Formula  Symmetry  Case  Method  Result  observed
B2 MgLa  -  compare: elements  PBE  volume in PBE 31.22 Å³ per atom; formation energy in PBE -0.117 eV per atom  volume = 31.17 Å³/atom (diffraction), formation enthalpy = -0.126 eV/atom (298 K)
Ba2SrAg3P3  P3m1  -  HSEsol  theoretical band gap 0.62 eV  -
Al6Co2BaSi3  P6/mmm, #191  -  r2SCAN  volume 16.6 Å³/atom  -
Be4LiRb3As4  P21/m, #11  -  r²SCAN+rVV10  formation energy -0.50 eV/atom  -
ZnO2H2  Pmn21, #31  -  r2SCAN  theoretical band gap 2.76 eV  -
Ni3B  Pnma, #62  -  PBE  density 8.20 g/cm³; energy above competing phases -18 meV/atom; cohesive energy 5.39 eV/atom; states at Fermi level 0.70 per eV per atom  density = 8.17 g/cm³ (298 K)
Ra3IBr5  Amm2, #38  -  HSE06  theoretical band gap 4.67 eV  -
cubic CaCsBr3  -  -  r²SCAN+rVV10  formation energy -2.26 eV/atom  -
BaCaSnS4  Ama2  -  PBE  magnetic moment 0.00 μB/atom  -
Sr3MnNb2O9  P321  gap: HSE06, wavelength: 589, thickness: 500  r²SCAN+U with independent particles and HSE06's gap  spread of the onset of absorption between polarisations 0.13 eV; absorption coefficient at 589 nm 0.00 per μm; limiting solar efficiency of a film 500 nm thick 3.6 %; electronic permittivity by independent particles 4.43; Abbe number 20.6  -
GaCuPtPd  P4/nmm, #129  -  r2SCAN  volume 13.8 Å³/atom  -
β-VO5P  Pnma, #62  -  r²SCAN+U  magnetic moment 0.00 μB/atom  -